Computed values

[PBEsol] CrCoAl5 in P4/mmm: unit-cell parameter a = 4.017 Å, unit-cell parameter c = 6.267 Å
[r2SCAN] MnAl (manganese aluminum) in Pm-3m, W_Al, 12.5% W doping: unit-cell parameter a = 3.047 Å, average nearest-neighbor distance at the 8-coordinate dopant site = 2.634 Å, relative change in volume per atom = 2.061 %
[r2SCAN] Cd3S2Se in Fdd2, Cl substituting for Se, 1 in 4: unit-cell parameter a = 8.483 Å, b lattice parameter = 25.45 Å, unit-cell parameter c = 11.95 Å, average nearest-neighbor distance at the 4-coordinate dopant site = 2.791 Å, relative change in volume per atom = 1.477 %
[r2SCAN] Sr2AuCu in P2_1/m: unit-cell parameter a = 6.177 Å, b lattice parameter = 4.512 Å, unit-cell parameter c = 8.803 Å, mass per unit volume = 6.272 g/cm³, average nearest-neighbor distance ⟨dNN⟩ = 2.934 Å, angle β between the conventional lattice vectors a and c = 109.8 °
[r2SCAN] Hf5Zn3 in P4/mmm: unit-cell parameter a = 3.234 Å, unit-cell parameter c = 14.57 Å
[r²SCAN+D3(BJ)] HfSnS2Se2 in P3m1: unit-cell parameter a = 3.724 Å, unit-cell parameter c = 24.30 Å
[HSE06] MgBe2Se3 in Cc: unit-cell parameter a = 6.611 Å, b lattice parameter = 11.57 Å, unit-cell parameter c = 6.548 Å, angle β between the conventional lattice vectors a and c = 108.4 °
[r2SCAN] YLuTa2O8 in C2: unit-cell parameter a = 6.965 Å, b lattice parameter = 10.91 Å, unit-cell parameter c = 5.052 Å, angle β between the conventional lattice vectors a and c = 130.8 °
[r2SCAN] Hf5C3Sn2 in C2/m, P_C (site 2 of 2), 1/9 substitution: unit-cell parameter a = 5.830 Å, b lattice parameter = 3.367 Å, unit-cell parameter c = 17.19 Å, average nearest-neighbor distance at the 6-coordinate dopant site = 2.469 Å, relative change in volume per atom = 2.495 %
[r2SCAN] NbMo2CrC2 in P3m1, Ti substituting for Nb, 1 in 4: unit-cell parameter a = 3.018 Å, unit-cell parameter c = 9.212 Å, average nearest-neighbor distance at the 3-coordinate dopant site = 2.106 Å, relative change in volume per atom = -0.769 %
[r2SCAN] Sr2Zn4GeSi3 in P-4m2, In_Si (4-fold site), 1/12 substitution: unit-cell parameter a = 4.316 Å, unit-cell parameter c = 10.55 Å, average nearest-neighbor distance at the 4-coordinate dopant site = 2.709 Å, relative change in volume per atom = 1.356 %
[PBEsol] NiSi2 (nickel disilicide) in I4/mmm, Mn_Ni, doped at 1 in 8, biaxially strained by -0.75% in the (001) plane: unit-cell parameter a = 3.783 Å, unit-cell parameter c = 5.399 Å, average nearest-neighbor distance at the 8-coordinate dopant site = 2.284 Å, relative change in volume per atom = -0.880 %
[PBEsol] Y2Fe3Si in P6_3/mmc: unit-cell parameter a = 5.096 Å, unit-cell parameter c = 8.146 Å
[r2SCAN] La2ZnAs4 in P-4m2: unit-cell parameter a = 4.006 Å, unit-cell parameter c = 10.44 Å, mass per unit volume = 6.376 g/cm³, average nearest-neighbor distance ⟨dNN⟩ = 2.760 Å, average distance from Zn to its 4 nearest neighbors = 2.509 Å
[r2SCAN] antifluorite Mg2Ge in Fm-3m: unit-cell parameter a = 6.367 Å; vs measured: a = 6.38 Å (antifluorite, 298 K)
[r2SCAN] Sc3SnN2 in P6_3/mmc: unit-cell parameter a = 3.257 Å, unit-cell parameter c = 19.58 Å
[r2SCAN] Sn6Ge5Si in P3m1, Ga_Ge (site 2 of 5), 1/15 substitution: unit-cell parameter a = 4.284 Å, unit-cell parameter c = 21.55 Å, average nearest-neighbor distance at the 4-coordinate dopant site = 2.579 Å, relative change in volume per atom = -0.405 %
[PBEsol] MnNi3Ga2 in P-3m1: unit-cell parameter a = 4.037 Å, unit-cell parameter c = 4.989 Å, mass per unit volume = 8.738 g/cm³, average nearest-neighbor distance ⟨dNN⟩ = 2.444 Å, closest atom–atom distance = 2.419 Å
[PBEsol] CuAl2O4 (copper aluminate) in Fddd: unit-cell parameter a = 8.078 Å, b lattice parameter = 8.079 Å, unit-cell parameter c = 8.081 Å
[r2SCAN] Au3Sb2 in Ibam, As substituting for Sb, 1 in 12: unit-cell parameter a = 6.527 Å, b lattice parameter = 11.38 Å, unit-cell parameter c = 6.026 Å, average nearest-neighbor distance at the 7-coordinate dopant site = 2.771 Å, relative change in volume per atom = -0.694 %
[r2SCAN] Pt4GaSi in P4/mmm, Ge_Ga, 1/4 substitution: unit-cell parameter a = 4.055 Å, unit-cell parameter c = 5.782 Å, average nearest-neighbor distance at the 8-coordinate dopant site = 2.508 Å, relative change in volume per atom = 0.113 %
[r2SCAN] In5Ga2P4As3 in Cm, Pb substituting for In (site 5 of 5), 1 in 10: unit-cell parameter a = 18.18 Å, b lattice parameter = 4.159 Å, unit-cell parameter c = 10.22 Å, average nearest-neighbor distance at the 4-coordinate dopant site = 2.734 Å, relative change in volume per atom = 1.728 %
[r2SCAN] InGa2Al3Sb6 in Pm, Pb_Ga (site 1 of 2), 1/8 substitution: unit-cell parameter a = 6.259 Å, b lattice parameter = 4.428 Å, unit-cell parameter c = 13.27 Å, average nearest-neighbor distance at the 4-coordinate dopant site = 2.942 Å, relative change in volume per atom = 1.742 %
[r2SCAN] SrPdTe in P-6m2: unit-cell parameter a = 4.644 Å, unit-cell parameter c = 12.84 Å, mass per unit volume = 6.684 g/cm³, average nearest-neighbor distance ⟨dNN⟩ = 2.922 Å, closest atom–atom distance = 2.681 Å
[r2SCAN] Au in Fm-3m, Sc substituting for Au, 1 in 27: unit-cell parameter a = 4.130 Å, average nearest-neighbor distance at the 12-coordinate dopant site = 2.896 Å, relative change in volume per atom = 0.491 %
[r2SCAN] Ba5Ga5Sn in P-6m2, Pb_Sn, 1/4 substitution: unit-cell parameter a = 6.001 Å, unit-cell parameter c = 11.01 Å, average nearest-neighbor distance at the 5-coordinate dopant site = 3.542 Å, relative change in volume per atom = 0.139 %
[PBEsol] Mn2GeS4 in I4_1/amd, As_S, 1/16 substitution: unit-cell parameter a = 6.932 Å, unit-cell parameter c = 9.819 Å, average nearest-neighbor distance at the 4-coordinate dopant site = 2.424 Å, relative change in volume per atom = 0.647 %
[r2SCAN] ZrTi3Au4 in P4mm, Nb_Zr, 1/4 substitution: unit-cell parameter a = 4.773 Å, unit-cell parameter c = 6.140 Å, average nearest-neighbor distance at the 14-coordinate dopant site = 3.018 Å, relative change in volume per atom = -0.875 %
[r2SCAN] HfZrInAl in P4mm: unit-cell parameter a = 3.054 Å, unit-cell parameter c = 8.687 Å
[r2SCAN] La2Pd4AuSb3 in C222: unit-cell parameter a = 6.486 Å, b lattice parameter = 6.538 Å, unit-cell parameter c = 10.55 Å
[PBEsol] VMoO5 (vanadyl molybdate) in P4/n, Zr_Mo, 1/4 substitution: unit-cell parameter a = 6.622 Å, unit-cell parameter c = 4.438 Å, average nearest-neighbor distance at the 4-coordinate dopant site = 1.948 Å, relative change in volume per atom = 1.456 %
[r²SCAN+D3(BJ)] ZrS3 (zirconium trisulfide) in P2_1/m: unit-cell parameter a = 5.136 Å, b lattice parameter = 3.632 Å, unit-cell parameter c = 8.982 Å; vs measured: a = 5.134, b = 3.636, c = 9.003 Å (powder XRD, on the paper's own axes)